Computed values

We ran r²SCAN+rVV10 on orthorhombic BiMg2O6V (Pnma, no. 62) and found that its a-axis lattice constant is 12.147 Å, its unit-cell parameter b is 5.437 Å and its length of lattice vector c is 7.887 Å.
We ran rVV10 on orthorhombic MoPt (Pmma, no. 51) and found that its volume is 16 A^3/atom.
As measured, CdCr2S4 (Fd-3m) has a static permittivity of 9.66 (spinel, 79 K). When CdCr2S4 thiospinel is calculated with PBE0, the static dielectric constant is 10.
Measurements on Bi2Se3 (R-3m) find a = 4.143, c = 28.676 Å (tetradymite, 298 K). When rhombohedral Bi2Se3 (R-3m) is calculated with OFR2, the a-axis lattice constant is 4.127 Å and the length of lattice vector c is 29.168 Å.
Experimentally, F2Mn (P42/mnm) has a band gap of 9.0 eV (rutile). When rutile-type F2Mn (at the r2SCAN+U geometry) is calculated with PBE0, the computed minimum direct band gap is 5.60 eV.
In the lab, FHg (I4/mmm) shows a formation enthalpy of -485 kJ/mol for Hg2F2. We ran revPBE on tetragonal FHg (I4/mmm, no. 139) and found that its formation enthalpy is -1.1 eV/atom.
Experimentally, Cl4Te (C2/c) has a formation enthalpy of -77.4 kcal/mol (298 K). When monoclinic Cl4Te (C2/c, no. 15) is calculated with RPBE (remark: it relaxed far from the starting structure), the formation enthalpy is -0.6 eV/atom.
In experiments on AsKO5Ti (Pna21), the size of the birefringence is 0.0863 (at 1064 nm). When orthorhombic AsKO5Ti (Pna2_1, no. 33) is calculated with r²SCAN+D3 (remark: of the electrons alone, at long wavelengths), the refractive index n is 1.88 and the optical anisotropy Δn is 0.119.